Calculated properties

Compound, Symmetry, System, observed, Method, Remark, Result
CsKSe, P42/mmc, at the lattice parameters of CsKS, -, DFT-HSE06, -, theoretical smallest direct gap 2.809 eV
NbVO5, Ama2, biaxially strained by +1.2% in the (001) plane, -, DD-PBE0, -, theoretical smallest direct gap 4.613 eV
BiGaF6, R-3, at the lattice parameters of BiInF6, -, DFT-r2SCAN, -, theoretical smallest direct gap 5.675 eV
B4PAsSb2, I-42m, "under biaxial strain of +3% in the (001) plane, other dimensions fixed", -, DFT-r2SCAN, -, theoretical smallest direct gap 0.879 eV
CsKZn2P2, P-3m1, -, -, SCAN, -, theoretical smallest direct gap 1.149 eV
Na2CdSnS4, I-4, -, -, DFT-PBEsol, -, theoretical smallest direct gap 1.887 eV
Si2GeSn, P3m1, under 1.5 GPa, -, DFT-HSE06, doubtful, theoretical smallest direct gap 0.341 eV
Ba3Ti2S7, I4/mmm, at the lattice parameters of Ba3Hf2S7, -, HSE12, -, theoretical smallest direct gap 1.224 eV
CaAl2C2, P-3m1, -, -, rSCAN, -, theoretical smallest direct gap 2.176 eV
BaWN3, C2/m, -, -, HISS, -, theoretical smallest direct gap 2.534 eV
BaSrCdMoO6, F-43m, -, -, LDA+U, -, theoretical smallest direct gap 2.713 eV
ZnIn2S2Se2, P1, under 8 GPa, -, DFT-HSE06, -, theoretical smallest direct gap 2.263 eV
MgCd2Se2Te, Cmc21, at the lattice parameters of MgZn2Se2Te, -, DFT (LDA), -, theoretical smallest direct gap 0.729 eV
LiFe2IO6, R3, -, -, r²SCAN+rVV10, -, theoretical smallest direct gap 1.615 eV
HgZn3Se2Te2, P3m1, +1.5% uniaxial strain along [11-20], -, DFT-r2SCAN, doubtful: the gap is so narrow that the bands may be crossed or inverted, theoretical smallest direct gap 0.087 eV
Ca4N2ClI, P-6m2, "under uniaxial strain of -3% in the [11-20] direction, other dimensions fixed", -, DFT (LDA), -, theoretical smallest direct gap 2.298 eV
YAgO2, P2/m, -, -, DD-RSH-CAM+SOC, -, theoretical smallest direct gap 3.995 eV
HgMg3SeTe3, P3m1, -, -, DSH, -, theoretical smallest direct gap 1.913 eV
SO2Cl2, Fdd2, under 4 GPa, -, rVV10, -, theoretical smallest direct gap 3.386 eV
KRb2BP2, I4/mmm, -, -, DFT-r2SCAN, -, theoretical smallest direct gap 1.540 eV
rock-salt CdS, -, +1% [110] uniaxial strain, unstrained CdS (P63mc): band gap 2.42 eV, sX-LDA, -, theoretical smallest direct gap 2.141 eV
ZnSiPSb, Cc, biaxially strained by -0.75% in the (001) plane, -, HISS+SOC, -, theoretical smallest direct gap 1.704 eV
Sr2TeI2, P-3m1, +1% biaxial strain in the (0001) plane, -, B1WC, -, theoretical smallest direct gap 4.183 eV
GeO2, Pa-3, -, "GeO2 (rutile, P42/mnm): band gap 4.68 eV (10 K, optical absorption)", MS1, -, theoretical smallest direct gap 1.548 eV
BaAl2Se4, Ama2, -, -, revPBE0, -, theoretical smallest direct gap 4.372 eV
SiC, P-6m2, +0.5% [11-20] uniaxial strain, "unstrained SiC (cubic, F-43m): smallest direct gap 6.0 eV (300 K)", DFT-HSE06, -, theoretical smallest direct gap 2.787 eV
SnNb2O6, C2/c, -2.4% uniaxial strain along [100], -, DD-RSH-CAM, -, theoretical smallest direct gap 2.935 eV
Cu2TiS3, C2/m, -, -, DFT-HSE06, -, theoretical smallest direct gap 1.366 eV
Mg4P6As12S, I-43m, -, -, DFT-HSE06, -, theoretical smallest direct gap 1.102 eV; hole effective mass (harmonic mean over directions) 0.678 m₀
BaTa2As2O11, R-3m, biaxially strained by +1.2% in the (11-20) plane, -, DFT-HSE06, -, theoretical smallest direct gap 4.379 eV
BaZrN2, P4/nmm, -, "smallest direct gap 1.99 eV (298 K, diffuse reflectance)", DFT-HSE06, -, theoretical smallest direct gap 2.093 eV
GaSbTeO6, P312, -, -, DFT-HSE06, doubtful: two programs disagree under PBEsol, theoretical smallest direct gap 2.768 eV